When cubic Zn13La (space group Fm-3c, no. 226) is calculated with r²SCAN+rVV10, the enthalpy of formation is -0.25 eV atom⁻¹. When Zn13La (Fm-3c) is measured, the formation enthalpy is -277.2 kJ/mol (powder, 298 K, solution calorimetry in liquid tin).

We ran r²SCAN+U on rhombohedral ReMn2NiO6 (space group R3, no. 146) and found that its enthalpy of formation is -1.76 eV atom⁻¹.

When hexagonal Nb2SrBa3O9 (space group P63/m, no. 176) is calculated with DFT (r2SCAN), the enthalpy of formation is -3.19 eV atom⁻¹.

We ran DFT (r2SCAN) on tetragonal V2FeO6 (space group P42/mnm, no. 136) and found that its enthalpy of formation is -2.26 eV atom⁻¹. Measurements on V2FeO6 (phase not stated) find a formation enthalpy of -1899 kJ/mol (298 K).

We ran DFT (r2SCAN) on tetragonal Ca2LiSi2 (space group P4/mbm, no. 127) and found that its enthalpy of formation is -0.43 eV atom⁻¹.

When rhombohedral LaCoAlCmO6 (space group R3, no. 146) is calculated with DFT (r2SCAN), the enthalpy of formation is -3.01 eV atom⁻¹.

When rhombohedral TaFeNi2O6 (space group R3, no. 146) is calculated with r²SCAN+U, the enthalpy of formation is -2.03 eV atom⁻¹.

We ran DFT (r2SCAN) on Na2PdO3 (space group C2/m) and found that its enthalpy of formation is -1.25 eV atom⁻¹.

We ran DFT (r2SCAN) on tetragonal EuKSi2O6 (space group P4/mmm, no. 123) and found that its enthalpy of formation is -2.73 eV atom⁻¹.

We ran DFT (r2SCAN) on Mn2CrO6 (space group P42/mnm) and found that its enthalpy of formation is -2.05 eV atom⁻¹.

When triclinic PtCOI2 (space group P-1, no. 2) is calculated with r²SCAN+D4, the enthalpy of formation is -0.42 eV atom⁻¹.

We ran DFT (r2SCAN) on orthorhombic Mn2YRaO6 (space group Pmc21, no. 26) and found that its enthalpy of formation is -2.69 eV atom⁻¹.

When cubic InCs2AsBr6 (space group Fm-3m, no. 225) is calculated with r²SCAN+rVV10, the enthalpy of formation is -1.22 eV atom⁻¹.

We ran r²SCAN+rVV10 on NiSnO2(OH)2 (space group P21/c) and found that its enthalpy of formation is -1.47 eV atom⁻¹.

When orthorhombic IrSmBa (space group Pnma, no. 62) is calculated with DFT (r2SCAN), the enthalpy of formation is -0.46 eV atom⁻¹.

When CsKCl2 (space group R-3m) is calculated with DFT (PBE), the enthalpy of formation is -1.99 eV atom⁻¹.